Formula, Space group, System, Theory, Volume [Å3/atom], observed
Sb2MnFeO6, R3, -, SevenNet-l3i5 (machine-learned potential), 13.2, -
Cd4S2SeTe, "I-4m2, tetragonal", -, PBE, 23.6, -
Tl2InI3, Cmmm, at 3 GPa, PBEsol, 31.7, -
GaTaO4, "I41/amd, tetragonal", -, AM05, 11.1, -
Y2Sc3Al2N7, R3m, +1% biaxial strain in the (0001) plane, PET-MAD-S 1.6+D3(BJ) (machine-learned potential), 11.4, -
zinc-blende GaN, -, -, LDA, 11.2, GaN (P63mc): volume 11.52 Å³/atom (diffraction)
CuBiO2, Pnma, -, PBEsol, 14.3, -
GeSiC2, "R3m, rhombohedral", ε_biax = -0.5% in the (11-20) plane, PBEsol, 11.0, -
Ga4P2AsSb, "Cm, monoclinic", -, GFN1-xTB (tight binding), 24.3, -
ZrGeSi, C2/c, -1.2% uniaxial strain along [001], PET-OMat-S (machine-learned potential), 17.5, -
Co9S8, "Fm-3m, cubic", ε_biax = -2% in the (001) plane, PBEsol, 12.9, unstrained Co9S8 (Fm-3m): volume 14.39 Å³/atom (diffraction)
TaNbCo4, "P-6m2, hexagonal", FM ordering, PBE, 12.7, -
FeCo5, Cm, -, EAM (force field), 11.2, -
PtZn3SiS2, "R-3m, rhombohedral", -, PET-OMat-S (machine-learned potential), 18.1, -
Pd3CuSn2, Immm, -, PET-OMAD-S (machine-learned potential), 16.6, -
KLaNb2O6, P4/mmm, -, MACE-MPA-0 (machine-learned potential), 13.5, -